Calculated properties

CdPtSi [Pnma] was studied in r²SCAN, where its formation energy from the elements equals -0.40 eV per atom.
Within PET-OMat-S (machine-learned potential), Ti₂Hf₅N₃ [R-3m] is found to have a K_0 of 150 GPa.
Zr₂HfN [Immm] (under biaxial strain of +1.5% in the (001) plane) was studied in DFT-LDA, where its DOS near E_F (about ±0.2 eV) equals 0.594 states/eV per atom and its mean Fermi speed equals 3.553 10⁵ m/s.
Within rVV10, RhCu₂F₆ [R-3] is found to have a total magnetic moment per atom of 0.11 μ_B/atom.
chalcopyrite MgSiN2 [I-42d] (-1.2% biaxial strain in the (001) plane) was studied in GGA-PBEsol, where its lowest ω_opt(Γ) (< 0 if imaginary) equals 304.1 cm⁻¹, its orientationally averaged electronic relative permittivity ε_r,∞ equals 4.467, its directionally averaged long-wavelength refractive index equals 2.114 and its birefringence (n_e − n_o) equals 0.072.
Within GGA-PBEsol, cooperite (platinum monosulfide) (under biaxial strain of +0.75% in the (001) plane) is found to have a strain energy of 0.784 meV per atom and an average in-plane normal stress (+ tensile, − compressive) of 1.217 GPa.
Within GAM, Al₂NiFe [P4/mmm] is found to have an atomic volume of 11.8 A^3/atom.
Within PET-MAD-S 1.6 (machine-learned potential), SnLi₃ [Fm-3m] is found to have a polycrystalline longitudinal sound velocity of 3.969 km s⁻¹, a transverse sound velocity v_t of the polycrystalline aggregate of 2.249 km s⁻¹ and an elastic Debye temperature θ_D of 286.2 K.
TlFe₂O₃ [Cmcm] was studied in r²SCAN (remark: doubtful: it includes the strain energy of another functional's geometry), where its formation energy from the elements equals -1.00 eV per atom.
Sc₄La₂As₂S [Cm] (under biaxial strain of -0.8% in the (001) plane) was studied in r²SCAN (remark: doubtful: the average over energy may be far from the value at the Fermi level itself, and can even change the other way), where its DOS near E_F (about ±0.2 eV) equals 0.855 states/eV per atom.
β-BFO [Pnma] was studied in mBEEF (remark: not the ground state), where its maximum local spin moment equals 4.155 Bohr magnetons. In the lab, BiFeO3 (rhombohedrally distorted perovskite, R3c) shows an ordered moment of 4.11 μB (single crystal, for Fe).
Within MACE-MPA-0 (machine-learned potential), AgGaSe2O8 [C2/m] (+3.6% uniaxial strain along [001], other dimensions held) is found to have a strain energy of 2.879 meV per atom and a σ_uniaxial (tensile > 0) of 1.670 GPa.
Within r2SCAN+rVV10, SnY₄PTe₂ [Imma] is found to have a formation energy from the elements of -1.48 eV per atom.
Al₄CoRu₂ [R-3m] was studied in optB86b-vdW, where its atomic volume equals 14.2 A^3/atom.
Within GGA-PBEsol, AlCoU [P-62m] (under biaxial strain of +0.75% in the (0001) plane) is found to have an a-axis length of 6.489 angstrom, a c-axis length of 3.956 angstrom, a calculated density of 11.19 g/cm3, a mean nearest-neighbour distance of 2.595 angstrom, a minimum first-shell coordination distance d_min of Al of 2.501 angstrom and a maximum first-shell Al–neighbour separation r_max of 3.105 angstrom. As measured, unstrained AlCoU (Fe2P type, P-62m) has a = 6.677 Å.
Within r²SCAN, WTa₂Ge₂ [P4/mbm] ((001) in-plane biaxial strain of +3%, no out-of-plane cell relaxation) is found to have a mean nearest-neighbour distance of 2.654 angstrom, a minimum first-shell coordination distance d_min of W of 2.663 angstrom and a maximum first-shell W–neighbour separation r_max of 2.663 angstrom.
RhMn₂Se₄ [C2/m] (parallel spin alignment) was studied in WC, where its calculated bandgap energy equals 0.00 eV.
ZrTeF₂ [Pmmn] was studied in GGA-PBEsol, where its optical transition energy (median) equals 3.192 eV.
NiPd₃Mn₂ [C2/m] was studied in r²SCAN, where its DOS near E_F (about ±0.2 eV) equals 0.539 states/eV per atom, its spin polarization P close to the Fermi level equals -51.76 % and its maximum local spin moment equals 4.019 Bohr magnetons.
Within GGA-PBEsol, YbSbO₄ [I4₁/amd] is found to have an elastic tensor component C13 of 99.96 GPa, an elastic tensor component C33 of 310.3 GPa, an elastic tensor component C44 of 57.24 GPa, a ν_VRH of 0.348, a polycrystalline longitudinal sound velocity of 5.405 km s⁻¹ and a transverse sound velocity v_t of the polycrystalline aggregate of 2.609 km s⁻¹.
Within PET-OMat-S (machine-learned potential), Ru₈Ge [I4/mmm] is found to have a formation energy from the elements of 0.07 eV per atom.
Within rVV10, Cu₂Te (cuprous telluride) [Cmcm] is found to have a K_0 of 29 GPa.
C10H24N2NiO6 [C2] was studied in HSE, where its total magnetic moment per atom equals 0.05 μ_B/atom.
GaPt₂Fe [I4/mmm] was studied in GGA-PBEsol, where its total magnetic moment per atom equals 0.82 μ_B/atom.
Within r2SCAN+SOC, Al₃PtNb₂ [R-3m] is found to have a formation energy from the elements of -0.74 eV per atom.
GaAlPd₅Ca [I4mm] was studied in PET-OMat-S (machine-learned potential) (remark: without LO-TO splitting), where its highest-frequency Γ mode without LO–TO splitting equals 284 cm⁻¹.
TiMn₂ZnO₆ [R3] (under biaxial strain of +0.75% in the (0001) plane) was studied in PET-OMat-S (machine-learned potential), where its strain energy equals 1.189 meV per atom and its average in-plane normal stress (+ tensile, − compressive) equals 2.357 GPa.
InNi₂CuSb [P3m1] was studied in PET-OMat-S (machine-learned potential), where its K_0 equals 111 GPa.
Within r²SCAN, AlPt₂Ca₂ [Immm] (under uniaxial strain of +0.75% in the [001] direction) is found to have a maximum first-shell Al–neighbour separation r_max of 2.514 angstrom and a ⟨ε_⊥⟩ of -0.139 %.
wolframite-type InVO4 [P2/c] (+1% biaxial strain in the (100) plane) was studied in CHGNet 0.3.0 (machine-learned potential), where its strain energy equals 1.207 meV per atom and its average in-plane normal stress (+ tensile, − compressive) equals 1.618 GPa.
Within r2SCAN-L, Au₄PtY [F-43m] is found to have a DOS near E_F (about ±0.2 eV) of 0.574 states/eV per atom.
Within GGA-PBEsol, Ni₁₂CoSn₃ [P4/mmm] is found to have an atomic volume of 11.9 A^3/atom.